We ran DFT (PBEsol) on GeO8Si3 (P2/m, no. 10) and found that its atomic volume is 8.2 Å³ per atom.

When Ti3Ru2Al3 (Pmm2) is calculated with DFT (PBEsol) (remark: doubtful: the run may have ended in a false, metastable or unconverged electronic or spin state), the magnetization M is 0.00 μ_B/atom.

When S4WZr (P-6m2, no. 187) is calculated with PBE+D3(BJ), the computed band gap is 0.00 eV.

When cesium hexafluorotitanate(IV) (Cs2TiF6) (P-3m1, no. 164) (+1.5% (0001) biaxial strain) is calculated with PBE0, the computed minimum direct band gap is 7.955 eV.

We ran DFT (PBEsol) on vanadium metal (V) (Im-3m, no. 229) and found that its N(E) within ~0.2 eV of EF is 1.706 states/eV per atom, its Fermi-surface average of vF is 4.094 10⁵ m/s, its Voigt–Reuss–Hill shear modulus is 37.42 GPa, its polycrystalline Young's modulus (Hill) is 105.6 GPa, its elastic constant C44 is 23.25 GPa and its polycrystalline transverse sound velocity is 2.393 km s⁻¹. Experiment gives it a shear modulus of 46.7 GPa (A2), a Young's modulus of 130 GPa (bcc), a C44 of 43 GPa (single crystal, 300 K) and a transverse speed of sound of 2775 m/s (polycrystal).

We ran PET-MAD-S 1.6 (machine-learned potential) on thallium cadmium triiodide (TlCdI3) (Cmcm, no. 63) and found that its bulk modulus K is 20 GPa.

When CdFeMg2O4 (P4/mmm, no. 123) (at a pressure of 10 GPa) is calculated with revTPSS, the magnetization M is 0.38 μ_B/atom.

When AlBNP (P3m1, no. 156) (-2% (0001) biaxial strain) is calculated with PET-OMat-S (machine-learned potential), the ΔE vs. the undeformed cell is 12.03 meV/atom and the average of the two in-plane principal stresses (tension taken as positive) is -8.435 GPa.

When Hf3N4Zr (C2/m, no. 12) (-3% (010) biaxial strain) is calculated with DFT (PBE) (remark: doubtful), the ΔE vs. the undeformed cell is 35.98 meV/atom.

When rock-salt LuS (Fm-3m) is calculated with r2SCAN+D4, the atomic volume is 19.0 Å³ per atom. In experiments on it, the volume is 18.85 Å³/atom (diffraction).

When CaF2-type Ga2Pt is calculated with PET-OMAD-S (machine-learned potential), the bulk modulus K is 124 GPa.

We ran r2SCAN meta-GGA on BrCaSb (Fmmm, no. 69) and found that its N(E) within ~0.2 eV of EF is 0.233 states/eV per atom.

When a sheet of HfS4Zr (+3% in-plane uniaxial strain perpendicular to the shortest lattice vector, other dimensions fixed) is calculated with GLLB-SC (remark: doubtful), the effective mass of electrons is 0.53 m₀.

We ran PBE+D3(BJ) on OSe7Ta4 (P3m1, no. 156) (remark: doubtful) and found that its N(E) within ~0.4 eV of EF is 0.651 states/eV per atom.

We ran DFT-LDA on hcp Hf (P63/mmc) and found that its N(E) within ~0.2 eV of EF is 0.823 states/eV per atom, its Fermi-surface average of vF is 3.413 10⁵ m/s, its free-carrier plasma energy averaged over all directions is 4.239 eV, its unscreened plasma energy in the basal plane is 4.157 eV, its c-axis unscreened plasma energy is 4.400 eV and its orientation-averaged ρλ product is 13.53 10⁻¹⁶ Ω m².

We ran DFT (PBE) on Fe4Pb4Tb3 (Immm, no. 71) and found that its E_f is -0.01 eV/atom.